Computed values

Ru3Al (Immm, #71) was studied in PET-MAD-S 1.6 (machine-learned potential), where its bulk modulus B equals 244 GPa.
Within DFT (LDA), TaW3Mo3 (Cm, #8) (+1% biaxial strain in the (001) plane) is found to have an electronic DOS in a window of about ±0.2 eV centered on the Fermi energy of 0.456 states/eV per atom.
Ta2O5 (Cmmm, #65) (-2% biaxial strain in the (100) plane) was studied in RPBE, where its volume per atom equals 13.9 Å³/atom. When unstrained Ta2O5 (Pmmm) is measured, the volume is 12.73 Å³/atom (diffraction).
Within DFT-PBEsol, VTaC2 (P4/mmm, #123) is found to have an electronic DOS in a window of about ±0.2 eV centered on the Fermi energy of 0.486 states/eV per atom and a mean Fermi velocity ⟨vF⟩ of 5.334 10⁵ m/s.
ZrMoSiGe (Pmmm, #47) (at 6 GPa) was studied in DFT (LDA), where its electronic DOS in a window of about ±0.2 eV centered on the Fermi energy equals 0.554 states/eV per atom and its mean Fermi velocity ⟨vF⟩ equals 5.485 10⁵ m/s.
CuGe2 (I4/mcm, #140) (started as Fmmm) was studied in DFT-PBEsol, where its volume per atom equals 15.7 Å³/atom.
Au (Im-3m) was studied in DFT-r2SCAN, where its electronic DOS in a window of about ±0.2 eV centered on the Fermi energy equals 0.273 states/eV per atom, its mean Fermi velocity ⟨vF⟩ equals 14.64 10⁵ m/s, its C11 equals 143.8 GPa, its C12 equals 153.4 GPa and its C44 equals 54.52 GPa.
Within DFT-PBEsol, TaN (I41md) (+2% biaxial strain in the (001) plane) is found to have a theoretical Eg (direct) of 0.678 eV.
Within DFT (LDA), Ni (Fm-3m) is found to have a volume per atom of 10.0 Å³/atom. Experiment gives Ni (Fm-3m) a volume of 10.94 Å³/atom (293 K, diffraction).
β-tridymite SiO2 (P63/mmc, #194) (at 4 GPa) was studied in DFT-PBE, where its average electron effective mass equals 0.60 m_0. Measurements on SiO2 (amorphous) find an electron mass of 0.5 m_e (film, tunnelling effective mass, thermally grown thin oxide, Fowler-Nordheim tunnelling).
PdH (Fm-3m) (-0.8% biaxial strain in the (001) plane) was studied in DFT-r2SCAN, where its electronic DOS in a window of about ±0.2 eV centered on the Fermi energy equals 0.227 states/eV per atom, its mean Fermi velocity ⟨vF⟩ equals 7.947 10⁵ m/s, its strain energy equals 0.378 meV per atom and its half-trace of the in-plane stress tensor (compression negative) equals -0.843 GPa.
Within DFT-PBEsol, Mn3Co2NiSi6 (Cmmm, #65) (on the lattice of Mn3Co2NiGe6) is found to have a mean nearest-neighbor separation of 2.428 Å and an average of the 6 shortest interatomic distances from the Si site of 2.448 Å.
MgZnRh4O8 (F-43m, #216) was studied in DFT-PBEsol, where its average electron effective mass equals 0.53 m_0.
MnS (P63/mmc, #194) (at 5 GPa) was studied in DFT-PBEsol, where its volumetric strain equals -9.117 %.
CoNiIn2 (P4/mmm, #123) (-2.4% biaxial strain in the (001) plane) was studied in MACE-MPA-0 (machine-learned potential), where its lowest optical phonon frequency at Γ (imaginary shown as negative) equals 105.0 cm-1.
Within DFT-PBE, ordered Hf0.25Ti0.75Si (Pm, #6) (-1.2% biaxial strain in the (001) plane) is found to have a cell length a of 5.017 Å, a b lattice parameter of 3.636 Å, a length of lattice vector c of 6.714 Å, a theoretical density of 5.890 g/cm³, a mean nearest-neighbor separation of 2.494 Å and a shortest bond length from Si to its first coordination sphere of 2.392 Å.
Within DFT (LDA), MoSeTe (P63mc) (+0.8% biaxial strain in the (0001) plane) is found to have a theoretical energy band gap of 0.47 eV.
Within DFT-PBE, CaTiO2S (P3m1) (on the lattice of CaTiO2Se) is found to have a mean nearest-neighbor separation of 2.167 Å and an average of the 9 shortest interatomic distances from the S site of 2.863 Å.
Cd2AsBr (R3m, #160) was studied in optB88-vdW, where its lowest optical phonon frequency at Γ (imaginary shown as negative) equals 27.81 cm-1.
Within r2SCAN+D3(BJ), CdZn5SeTe5 (P3m1, #156) is found to have a heat of formation of -0.54 eV atom⁻¹.
Sc4YN5 (Immm, #71) was studied in SevenNet-0 (machine-learned potential), where its lowest optical phonon frequency at Γ (imaginary shown as negative) equals 141.3 cm-1.
Within PET-OMat-S (machine-learned potential), CrPdOSe (Pm, #6) (remark: doubtful: it relaxed to a cell whose proportions differ from the given one's by over 8%) is found to have a volume per atom of 16.0 Å³/atom.
Within PET-OMAD-S (machine-learned potential), GeSi5C5Sn (R3, #146) (+2% biaxial strain in the (0001) plane, other dimensions held) is found to have a strain energy of 13.53 meV per atom and a half-trace of the in-plane stress tensor (compression negative) of 8.251 GPa.
ordered CdSe0.5Te0.5 (P2, #3) was studied in DFT-PBEsol, where its theoretical density equals 6.554 g/cm³, its mean nearest-neighbor separation equals 2.695 Å, its cell length a equals 7.539 Å, its b lattice parameter equals 4.347 Å, its length of lattice vector c equals 10.00 Å and its lattice angle β of the conventional cell equals 90.02 degrees.